Calculated properties

PtTe (space group #166), neutral Pt monovacancy, 28-atom cell, Pt-rich by GGA-PBEsol (remark: doubtful) => formation energy 1.90 eV
MnGa4 (space group Im-3m) by GGA-PBE => density of states within about 0.4 eV of the Fermi level 0.352 states/eV per atom, largest spin moment on one atom 1.209 μB [measured: ordered moment 0.8 μB (cubic PtHg4 type, for Mn, 1.5 K, neutron powder diffraction)]
PtNiAl2(100) slab (space group #139), 8.3 Å film by r²SCAN => surface energy 1.43 J/m²
ordered PbS0.5Se0.5(100) slab (space group #129), 6.4 Å film by HSE06@PBE => electron affinity 3.77 eV
cubic ReO3 (space group #221), neutral O monovacancy, 32-atom cell by rev-vdW-DF2 (remark: doubtful) => density of states within about 0.4 eV of the Fermi level 0.331 states/eV per atom
YNi2Ge2(100) slab (space group #139), 4.1 Å film by GGA-PBE => density of states within about 0.2 eV of the Fermi level 0.671 states/eV per atom
PdNiSi2(001) slab (space group #11), 5.9 Å film by r²SCAN => density of states within about 0.2 eV of the Fermi level 0.502 states/eV per atom
HfWN2O2(010) slab (space group #7), 5.0 Å film by GGA-PBEsol => mean distance to the nearest neighbour 1.901 Å, distance between the film's outermost nuclei 4.482 Å, shortest distance between two atoms 1.765 Å
ordered Hg0.5Zn0.5Se0.125S0.375Te0.5 (space group #6) by GGA-PBE => density 6.360 g/cm³, mean distance to the nearest neighbour 2.580 Å, lattice constant a 7.425 Å, lattice constant b 4.296 Å, lattice constant c 14.54 Å, β of the conventional cell 99.86 °
Ti2As2O (space group #63) by GGA-PBE => calculated band gap 0.00 eV
TiO2, thin film exposing the (100) face, about 9 Å thick, with S for the outermost O by GGA-PBE => ionization potential 6.26 eV
Ga2AlN3(010) slab (space group #44), 9.5 Å film by GGA-PBE (remark: doubtful: it includes the strain energy of another functional's geometry) => surface energy 1.78 J/m²
Cs2YAgF6 (space group #225), substitutional Cd impurity at the Ag site, 1 in 4 by r²SCAN => lattice constant a 9.267 Å, mean distance from the doped site to its 6 nearest neighbours 2.481 Å, change in volume per atom 1.456 %
ordered LiCl0.75Br0.25 (space group #166) by GGA-PBE => elastic constant C13 14.63 GPa, elastic constant C33 61.23 GPa, elastic constant C44 17.17 GPa, Poisson's ratio (Hill average) 0.242, longitudinal speed of sound in a polycrystal 4.739 km/s, transverse speed of sound in a polycrystal 2.766 km/s
InGa2Al3As6 (space group #8) by optB88-vdW (remark: doubtful: it includes the strain energy of another functional's geometry) => formation energy -0.44 eV per atom
BaZrGe2 (space group Pmn21), (100) surface, 5.8 Å film by MACE-MPA-0 (machine-learned potential) => surface energy 0.60 J/m²
layered hexagonal AlN(11-20) slab (space group #194), 5.0 Å film by DFT-LDA => electron affinity 3.27 eV [measured: AlN (phase not stated): electron affinity 1.9 eV (clean surface, approximate)]
ordered Sn0.2Si0.1Ge0.7 (space group #8), neutral Sn monovacancy (next to 4 Ge), 30-atom cell, from the pure elements by r²SCAN => formation energy 2.74 eV
B2 LiMg (space group Pm-3m) by LDA (VWN) => calculated band gap 0.00 eV
rock-salt YSe(001) slab, 14.2 Å film by GGA-PBEsol => mean distance to the nearest neighbour 2.799 Å, distance between the film's outermost nuclei 11.93 Å, shortest distance between two atoms 2.723 Å
ScInO3 (space group #161) by r²SCAN => bulk modulus 182 GPa
In3GaPSb3 (space group Amm2), neutral In-on-Ga antisite, 32-atom cell, from the pure elements by DFT-LDA (remark: doubtful: it includes the strain energy of another functional's geometry) => formation energy 0.07 eV
ZrVN2 (space group #166) by DFT-LDA => density of states within about 0.2 eV of the Fermi level 0.500 states/eV per atom, mean Fermi velocity 4.323 10⁵ m/s
GeCu2O4 (space group #70), substitutional Li impurity at the Cu site, 1 in 8 by PET-OMat-S (machine-learned potential) => substitution energy -2.44 eV
Mn2AlB2 MAB phase by SevenNet-0 (machine-learned potential) => volume 9.1 Å³ per atom [measured: volume 9.35 Å³/atom (diffraction)]
HgTe (space group F-43m), Al substituting for Hg, 1 in 16 by MACE-MPA-0 (machine-learned potential) => substitution energy -0.34 eV
ordered W0.5Mo0.5Se2 (space group #12), nanosheet, 1 layer by PBE+D3(BJ) => electron affinity 3.66 eV
Ti2GeO6 (space group #5) by SevenNet-0 (machine-learned potential) => volume 18.4 Å³ per atom
ordered W0.5Mo0.5N (space group #156), neutral N monovacancy (site 3 of 4), 32-atom cell by GGA-PBEsol => density of states within about 0.4 eV of the Fermi level 0.412 states/eV per atom
PtCoNi2Al4 (space group P4mm) by revPBE (remark: doubtful: it includes the strain energy of another functional's geometry) => energy of mixing from PtNi3Al4 and PtCo3Al4 in the P4/mmm structure -0.159 meV/atom
HfSeTe (space group #10) by PBE+D3(BJ) => volume 26.6 Å³ per atom
WGeSi(100) slab (space group #72), 12.0 Å film by GGA-PBEsol => mean distance to the nearest neighbour 2.585 Å, distance between the film's outermost nuclei 10.87 Å, shortest distance between two atoms 2.523 Å